Computed values

compound; symmetry; system; expt.; method; remark; top zone-centre optical mode [cm⁻¹]
2H-CuInO2; P63/mmc; +1.2% shear strain between [11-20] and [0001]; unstrained CuInO2 (3-layer polytype, R-3m): highest zone-centre phonon 678 cm⁻¹ (powder, Raman); DFT (PBE); without LO-TO splitting; 676
ordered Mg₀.₄Cd₀.₂Zn₀.₄O; R3m; -; -; SevenNet-0+D3(BJ) (machine-learned potential); without LO-TO splitting; 614
SiGe₁₁; P3m1; -; -; PET-MAD-S 1.6 (machine-learned potential); without LO-TO splitting; 384
Pb2TiMoO6; I4/m; -; -; CHGNet 0.3.0 (machine-learned potential); without LO-TO splitting; 649
2H-Si; -; -1.5% isotropic strain within the (0001) plane; unstrained Si (4-layer polytype, P63/mmc): highest zone-centre phonon 516 cm⁻¹ (powder, Raman at room temperature); modified Tersoff (force field); without LO-TO splitting; 633
MoTiN₂; P3̄m1; -; -; MACE-MPA-0 (machine-learned potential); without LO-TO splitting; 547
rutile TiO2; P42/mnm; +1.5% biaxial strain in the (001) plane; unstrained TiO2 (rutile, P42/mnm): highest zone-centre phonon 826 cm⁻¹ (B2g, highest Raman-active mode); MACE-MPA-0 (machine-learned potential); without LO-TO splitting; 733
K2TeO3; P-3; -4.5% biaxial strain in the (0001) plane; -; DFT (PBEsol); without LO-TO splitting; 766